Computed values

rMS-RPBEl gives a Sb atom occupying an Y lattice site in scheelite-type YVO4 (on 1 of 4 sublattice sites) a theoretical max. energy gap near EF of 2.278 eV and a theoretical HOMO-LUMO energy gap ΔEHL of 2.278 eV. Experiment gives YVO4 (I41/amd) an optical gap of 3.78 eV (at an unstated temperature, by optical absorption, on a single crystal). HSE gives Ba4PtO6 in R-3c a theoretical max. energy gap near EF of 3.403 eV and a theoretical HOMO-LUMO energy gap ΔEHL of 3.403 eV. GW (G0W0 from r2SCAN) predicts that H substituting for O (next to 1 Au and 2 Mn) in MnAuO3 in P-1 (1 in 18) (remark: not the ground state) has a theoretical max. energy gap near EF of 1.551 eV and a theoretical HOMO-LUMO energy gap ΔEHL of 1.551 eV. HSE gives SnGe2Se2Te in P3m1 a theoretical max. energy gap near EF of 0.505 eV and a theoretical HOMO-LUMO energy gap ΔEHL of 0.505 eV. HISS predicts that a neutral vacant Se site (site 4 of 4) in ordered Sn0.2Ge0.8S0.2Se0.8 in Cm (30-atom simulation cell) has a theoretical max. energy gap near EF of 0.528 eV and a theoretical HOMO-LUMO energy gap ΔEHL of 0.528 eV. HSE gives a Sn atom occupying a Sb lattice site (site 3 of 3) in Ga6AlAsSb6 in Imm2 (on 1 of 12 sublattice sites) a theoretical max. energy gap near EF of 0.543 eV and a theoretical HOMO-LUMO energy gap ΔEHL of 0.000 eV. N12 gives a neutral vacant Sr site (10-fold site) in Sr3Cr2O8 in C2 (26-atom simulation cell) a theoretical max. energy gap near EF of 2.061 eV and a theoretical HOMO-LUMO energy gap ΔEHL of 0.000 eV. HISS gives Pb7S5Se2 in R-3m a theoretical max. energy gap near EF of 0.957 eV and a theoretical HOMO-LUMO energy gap ΔEHL of 0.957 eV. MS1 predicts that LaTaN2O in Pmc21 has a theoretical max. energy gap near EF of 1.462 eV and a theoretical HOMO-LUMO energy gap ΔEHL of 1.462 eV. Experimentally, LaTaN2O (phase not stated) has an optical gap of 2.0 eV (powder, diffuse reflectance onset). HSE gives a Ta atom occupying a Mg lattice site in chalcopyrite MgGeP2 (Ta doping level: 10%) a theoretical max. energy gap near EF of 0.750 eV, a theoretical HOMO-LUMO energy gap ΔEHL of 0.225 eV, a total spin moment ms of the cell of 1 μ_B and a maximum spin magnetic moment on a single atom of 0.452 μ_B. In experiments on undoped MgGeP2 (sphalerite, F-43m), the band gap is 2.0 eV. HSE predicts that Na substituting for Ca in titanite-type CaGe2O5 in C2/c (1 in 4) has a theoretical max. energy gap near EF of 2.612 eV, a theoretical HOMO-LUMO energy gap ΔEHL of 1.813 eV, a total spin moment ms of the cell of 1 μ_B and a maximum spin magnetic moment on a single atom of 0.710 μ_B. HSE predicts that a Cd atom occupying a Bi lattice site in MnBiNbO5 in P1 (on 1 of 4 sublattice sites) has a theoretical max. energy gap near EF of 2.612 eV, a theoretical HOMO-LUMO energy gap ΔEHL of 2.612 eV, a total spin moment ms of the cell of 1 μ_B and a maximum spin magnetic moment on a single atom of 4.372 μ_B. mBEEF gives a Na atom occupying a Ba lattice site (12-fold site) in Ba3SrNb2O9 in P-3m1 (on 1 of 9 sublattice sites) a theoretical max. energy gap near EF of 3.251 eV and a theoretical HOMO-LUMO energy gap ΔEHL of 0.000 eV. RS-DDH predicts that neutral interstitial Si in X2-Sc2SiO5 (32-atom simulation cell) (remark: doubtful) has a theoretical max. energy gap near EF of 3.033 eV. HSE gives Mn substituting for Ge in alpha-GeSe in Pnma (1 in 16) a theoretical max. energy gap near EF of 1.365 eV, a theoretical HOMO-LUMO energy gap ΔEHL of 1.365 eV, a total spin moment ms of the cell of 5 μ_B and a maximum spin magnetic moment on a single atom of 4.514 μ_B. Experiment gives undoped GeSe (orthorhombic, Pnma) a band gap of 1.14 eV (single crystal). rMS-RPBEl predicts that a Hg atom occupying a Cd lattice site in K2BaCd2Te4 in P-1 (on 1 of 6 sublattice sites) has a theoretical max. energy gap near EF of 1.368 eV and a theoretical HOMO-LUMO energy gap ΔEHL of 1.368 eV. DD-r2SCANH gives a Ta atom occupying a Ca lattice site in CaV2O6 in C2/m (Ta doping level: 16.7%) (remark: doubtful) a theoretical max. energy gap near EF of 2.840 eV. HSE predicts that Ba3Y4O9 in R3 has a theoretical max. energy gap near EF of 4.943 eV and a theoretical HOMO-LUMO energy gap ΔEHL of 4.943 eV. In the lab, it shows a band gap of 5.59 eV (powder, diffuse reflectance). r²SCAN gives a neutral vacant N site (next to 3 Al and 1 Ga) in GaAl6BN8 in F-43m (32-atom simulation cell) (remark: doubtful: the moment doesn't fit the electron count, so bands are partly filled on this k-mesh) a theoretical max. energy gap near EF of 2.270 eV and a theoretical HOMO-LUMO energy gap ΔEHL of 0.000 eV. LDA predicts that NbSe2ICl in P-1 has a theoretical max. energy gap near EF of 0.864 eV and a theoretical HOMO-LUMO energy gap ΔEHL of 0.864 eV. HSE predicts that a Ti atom occupying a Ge lattice site in ZnGeO3 in Pnma (Ti doping level: 25%) has a theoretical max. energy gap near EF of 4.470 eV and a theoretical HOMO-LUMO energy gap ΔEHL of 4.470 eV. HSE gives a Cd atom occupying an Y lattice site in perovskite YGaO3 (on 1 of 8 sublattice sites) a theoretical max. energy gap near EF of 4.354 eV, a theoretical HOMO-LUMO energy gap ΔEHL of 0.725 eV, a total spin moment ms of the cell of 1 μ_B and a maximum spin magnetic moment on a single atom of 0.363 μ_B. HSE predicts that a P atom occupying an O lattice site in anatase (TiO2) (on 1 of 20 sublattice sites) has a theoretical max. energy gap near EF of 1.870 eV, a theoretical HOMO-LUMO energy gap ΔEHL of 1.870 eV, a total spin moment ms of the cell of 1 μ_B and a maximum spin magnetic moment on a single atom of 0.459 μ_B. As measured, undoped TiO2 (anatase, I41/amd) has a band gap of 3.2 eV (bulk). r2SCAN+D3(BJ) predicts that HgAsP in P3m1 has a theoretical max. energy gap near EF of 0.605 eV and a theoretical HOMO-LUMO energy gap ΔEHL of 0.605 eV. TASK predicts that Si substituting for Al in Ga3AlP2As2 in Amm2 (1 in 4) has a theoretical max. energy gap near EF of 1.821 eV and a theoretical HOMO-LUMO energy gap ΔEHL of 0.000 eV. r2SCAN0 gives SrAl2P2 in P63/mmc a theoretical max. energy gap near EF of 1.460 eV and a theoretical HOMO-LUMO energy gap ΔEHL of 1.460 eV. GGA-PBEsol predicts that a neutral O vacancy in CsGeO6I in P312 (27-atom cell) has a theoretical max. energy gap near EF of 2.115 eV and a theoretical HOMO-LUMO energy gap ΔEHL of 2.115 eV. DD-r2SCANH predicts that a neutral Zn vacancy (site 2 of 2) in HZn2BO4 in P21 (32-atom cell) has a theoretical max. energy gap near EF of 3.285 eV, a theoretical HOMO-LUMO energy gap ΔEHL of 2.779 eV, a total spin moment ms of the cell of 2 μ_B and a maximum spin magnetic moment on a single atom of 0.707 μ_B. Experimentally, undoped HZn2BO4 (P21) has a band gap of 5.33 eV (powder, 295 K, diffuse reflectance). HSE gives neutral interstitial Ar in Cs2TaOCl5 in I4mm (36-atom simulation cell) a theoretical max. energy gap near EF of 4.119 eV and a theoretical HOMO-LUMO energy gap ΔEHL of 4.119 eV. HISS gives ordered Cd0.5Zn0.5O in I-42d a theoretical max. energy gap near EF of 2.279 eV and a theoretical HOMO-LUMO energy gap ΔEHL of 2.279 eV. rev-vdW-DF2 gives Pb substituting for Au (site 2 of 3) in ScAu3O6 in P-1 (16.7% Pb) a theoretical max. energy gap near EF of 0.249 eV and a theoretical HOMO-LUMO energy gap ΔEHL of 0.000 eV. DD-RSH-CAM+SOC predicts that a neutral Cd-on-Zn antisite (site 1 of 3) in Cd2HgZn3S6 in Pm (24-atom simulation cell) has a theoretical max. energy gap near EF of 2.445 eV and a theoretical HOMO-LUMO energy gap ΔEHL of 2.445 eV.